{"compound": "Rb2ThCl4IBr", "space_group": "Cm", "method": "PBEsol", "enthalpy of formation [eV/atom]": -2.03}
{"compound": "Zn3Cd4S6Se", "space_group": "R3m, no. 160", "system": "pressure: 3 GPa", "method": "HSE06", "frequency of the lowest Γ-point optical mode (negative values denote imaginary frequencies) [cm⁻¹]": 23.87}
{"compound": "copper oxide (CuO)", "space_group": "R3m, no. 160", "method": "r²SCAN", "density [g/cm^3]": 5.948, "average distance from each atom to its closest neighbor [angstrom]": 1.914, "lattice parameter along the a axis [angstrom]": 3.114, "lattice constant c [angstrom]": 23.80, "average distance from the Cu site to its 4 nearest neighbors [angstrom]": 1.934, "measured": "CuO (C2/c): density = 6.45 g/cm³ (298 K)"}
{"compound": "NiMgGe", "space_group": "P4/nmm", "system": "on the lattice of NiAlGe", "method": "SG4", "N(E) within ~0.2 eV of E_F [states/eV per atom]": 0.504}
{"compound": "Fe-Pt-Cu compound FePtCu2", "space_group": "P4mm, no. 99", "method": "PBEsol", "net magnetization [Bohr magnetons per atom]": 0.74}
{"compound": "Bi2GeSb2Te7", "space_group": "P-3m1", "method": "r²SCAN+rVV10", "directionally averaged hole effective mass (harmonic mean) [mₑ]": 0.122}
{"compound": "TiNbCN", "space_group": "P4/mmm", "system": "on the lattice of ZrNbCN", "method": "BEEF-vdW", "frequency of the lowest Γ-point optical mode (negative values denote imaginary frequencies) [cm⁻¹]": 153.4}
{"compound": "Al2NP", "space_group": "P-4m2", "method": "r²SCAN+D3(BJ)", "remark": "without LO-TO splitting", "top zone-centre optical mode [cm⁻¹]": 628}
{"compound": "Co4Sc2BCSi2", "space_group": "Amm2, no. 38", "method": "HSE06", "enthalpy of formation [eV/atom]": -0.39}
{"compound": "Co-Ni compound Co4Ni5", "space_group": "I4/mmm, no. 139", "method": "EAM (force field)", "G_VRH [GPa]": 75.06, "Young's modulus (Voigt–Reuss–Hill average) [GPa]": 197.6, "elastic modulus C11 [GPa]": 307.0, "elastic modulus C12 [GPa]": 78.47, "elastic modulus C13 [GPa]": 152.0, "elastic modulus C33 [GPa]": 231.6}
{"compound": "AgAsO3", "space_group": "R-3, no. 148", "method": "PBEsol", "cell volume per atom [A^3/atom]": 11.9, "measured": "AgAsO3 (Pca21): volume = 13.57 Å³/atom (diffraction)"}
{"compound": "1T-TaS2", "system": "under biaxial strain of +2.4% in the (0001) plane, other dimensions fixed", "method": "r²SCAN+D3(BJ)", "average distance from each atom to its closest neighbor [angstrom]": 2.480, "d_min(S–first shell) [angstrom]": 2.480, "longest S bond length in the first coordination shell [angstrom]": 2.480}
{"compound": "Ga2In2AsP3", "space_group": "R3m, no. 160", "system": "pressure: 2 GPa", "method": "r²SCAN0", "calculated E_gap [eV]": 1.63}
{"compound": "Zr-Ti-Cu compound ZrTi2Cu", "space_group": "P4/mmm, no. 123", "method": "vdW-DF-C09", "enthalpy of formation [eV/atom]": -0.03}
{"compound": "Mn3N", "space_group": "P6322", "method": "r²SCAN", "remark": "not the ground state", "frequency of the lowest Γ-point optical mode (negative values denote imaginary frequencies) [cm⁻¹]": 148.2}
{"compound": "Mg-Zr-Ru compound MgZrRu4", "space_group": "F-43m, no. 216", "system": "same cell size and shape as MgZrCo4", "method": "PBEsol+DMFT", "largest screened d-shell local moment in the paramagnetic phase [μB]": 0.109, "largest instantaneous d-electron local moment [μB]": 1.498, "quasiparticle mass enhancement factor m*/m_b": 1.182}